{"compound": "Mg4CdS5", "space_group": "I-4m2", "method": "PET-OMAD-S (machine-learned potential)", "lowest zone-center optical phonon frequency (negative if imaginary) [cm⁻¹]": 52.23}
{"compound": "Mo3S4Se2", "space_group": "Cm", "method": "MACE-MPA-0+D3(BJ) (machine-learned potential)", "Voigt–Reuss–Hill shear modulus [GPa]": 48.07, "E_VRH [GPa]": 120.4, "isotropic Poisson ratio (VRH)": 0.253}
{"compound": "In2Sb2SeTe5", "space_group": "Cm", "method": "DFT (PBE)", "unit-cell parameter a [Å]": 20.84, "unit-cell parameter b [Å]": 4.351, "c-axis lattice parameter [Å]": 7.409, "density ρ [g/cm3]": 5.892, "average nearest-neighbour interatomic distance [Å]": 2.874, "interaxial angle β in the conventional cell [°]": 93.12}
{"compound": "SnSb2Te4", "space_group": "R-3m", "system": "atomically thin sheet, 2 layers", "method": "rev-vdW-DF2", "average nearest-neighbour interatomic distance [Å]": 3.078, "thickness between the outermost atoms [Å]": 25.01, "mean interlayer d-spacing [Å]": 13.88}
{"compound": "zirconium", "system": "(10-11) thin film, about 10 Å thick, with Hf for the outermost Zr", "method": "revPBE", "DOS near EF (about ±0.2 eV) [states/eV per atom]": 1.423}
{"compound": "Cd2Zn2SiGeS8", "space_group": "C2/m", "method": "PBEsol+D3", "average volume per atom [A^3/atom]": 19}
{"compound": "Cd4SSeTe2", "space_group": "R3m", "system": "(11-20) surface plane, 6.6 Å film", "method": "HSE06 hybrid DFT", "computed VBM–CBM gap [eV]": 2.3}
{"compound": "B20 rhodium germanide", "space_group": "P2_13", "method": "DFT (PBEsol)", "average volume per atom [A^3/atom]": 14, "lab value": "RhGe (Pnma): volume = 15.01 Å³/atom (diffraction)"}
{"compound": "HfTaNbN3", "space_group": "Cm", "method": "MACE-MPA-0 (machine-learned potential)", "ΔEf [eV per atom]": -1.3}
{"compound": "CdMnTe2", "space_group": "Cmmm", "system": "point defect I_Te (next to 4 Cd and 2 Mn), 1 in 16", "method": "SevenNet-l3i5 (machine-learned potential)", "ΔE_sub [eV]": -0.2}
{"compound": "NbSiC2", "space_group": "P6_3mc", "system": "(10-10) surface plane, 8.2 Å film", "method": "DFT-LDA", "surface formation energy [J/m²]": 1.8}
{"compound": "Cs2BiSbO4", "space_group": "C2", "method": "DFT (PBE)", "unit-cell parameter a [Å]": 8.377, "unit-cell parameter b [Å]": 9.956, "c-axis lattice parameter [Å]": 5.891, "interaxial angle β in the conventional cell [°]": 123.2}
{"compound": "GaAlNP", "space_group": "R3m", "method": "r2SCAN meta-GGA", "ΔEf [eV per atom]": -0.6}
{"compound": "scandium mononitride", "system": "(001) thin film, about 11 Å thick, with Ti for the outermost Sc", "method": "WC", "work function Φ [eV]": 3.1}
{"compound": "cubic SrTiO3", "space_group": "Pm-3m", "system": "neutral Sr vacancy, 35-atom cell, from the pure elements", "method": "PET-OMat-S (machine-learned potential)", "formation enthalpy [eV]": 8.1}
{"compound": "TaNb2CN2", "space_group": "Imm2", "method": "DFT (PBEsol)", "DOS near EF (about ±0.2 eV) [states/eV per atom]": 0.325}
{"compound": "boron arsenide", "system": "point defect Ge_As in a sheet, 1 in 16", "method": "DFT (PBEsol)", "remark": "doubtful", "net spin magnetisation per cell [μ_B]": 0.500, "max. atomic spin moment ms [μ_B]": 0.021}
{"compound": "ordered Hf0.5Ti0.5N", "space_group": "Pmmn", "system": "(010) surface plane, 4.4 Å film", "method": "DFT (PBE)", "average nearest-neighbour interatomic distance [Å]": 2.138, "extent of the slab's atomic coordinates along the surface normal [Å]": 2.419, "separation of the closest pair of atoms [Å]": 2.124}
{"compound": "PbSe", "space_group": "Cmcm", "system": "sheet, 1 layer", "method": "rev-vdW-DF2", "valence band maximum below the vacuum level [eV]": 4.7}
{"compound": "Ga6N5P", "space_group": "Cm", "system": "neutral point defect V_N (site 2 of 5), 24-atom cell, from the pure elements", "method": "MACE-MPA-0+D3(BJ) (machine-learned potential)", "formation enthalpy [eV]": 2.8}
{"compound": "ordered BaSe0.75S1.25", "space_group": "P1", "system": "point defect As_S (site 4 of 5), 1 in 15", "method": "PET-OMAD-S+D3(BJ) (machine-learned potential)", "ΔE_sub [eV]": 1.8}
{"compound": "Bi2Sb2Se3Te3", "system": "neutral point defect V_Te (next to 3 Bi) in a sheet, 20-atom cell, from the pure elements", "method": "DFT (PBE)", "formation enthalpy [eV]": 1.1}
{"compound": "lithium sodium carbonate", "space_group": "C2/m", "method": "DFT (PBE)", "effective mass of electrons [m_0]": 0.70}
{"compound": "TiNb2MoN4", "space_group": "P-6m2", "system": "point defect Sb_Mo, 1 in 4", "method": "r2SCAN meta-GGA", "DOS near EF (about ±0.4 eV) [states/eV per atom]": 0.473}
{"compound": "Pd4Sb4Te3Se", "space_group": "R3", "method": "PET-MAD-S 1.6 (machine-learned potential)", "Voigt–Reuss–Hill shear modulus [GPa]": 29.33, "E_VRH [GPa]": 77.73, "highest zone-center phonon frequency of the computed cell [cm⁻¹]": 177.1, "ΔE_mix vs. P213 PdSbSe and P213 PdSbTe [meV per atom]": 8.193, "isotropic Poisson ratio (VRH)": 0.325, "polycrystalline longitudinal sound velocity [km/s]": 3.743}
{"compound": "VReS4", "space_group": "P-6m2", "method": "r2SCAN meta-GGA", "DOS near EF (about ±0.4 eV) [states/eV per atom]": 0.704}
{"compound": "Al12Ag3Au", "space_group": "Im-3m", "method": "MACE-MPA-0 (machine-learned potential)", "Debye temperature (elastic) [K]": 170.4}
{"compound": "Ti2V2GeSi7", "space_group": "C2", "system": "point defect Cu_Si (next to 5 Si, 3 Ti and 2 V), 14.3% Cu", "method": "r2SCAN meta-GGA", "DOS near EF (about ±0.4 eV) [states/eV per atom]": 0.487}
{"compound": "Ge2BiSbS5", "space_group": "Cm", "method": "DFT (PBEsol)", "average volume per atom [A^3/atom]": 23}
{"compound": "Rb3TlGa4Se4Te4", "space_group": "C222", "method": "DFT-LDA", "directionally averaged hole effective mass (harmonic mean) [m_0]": 0.659}
{"compound": "Cd3SeTe2", "space_group": "P3m1", "system": "neutral point defect V_Cd (next to 4 Te), 24-atom cell, from the pure elements", "method": "DFT (PBE)", "formation enthalpy [eV]": 2.5}
{"compound": "GeCrTe3", "system": "atomically thin sheet", "method": "revPBE", "max. atomic spin moment ms [μ_B]": 2.809}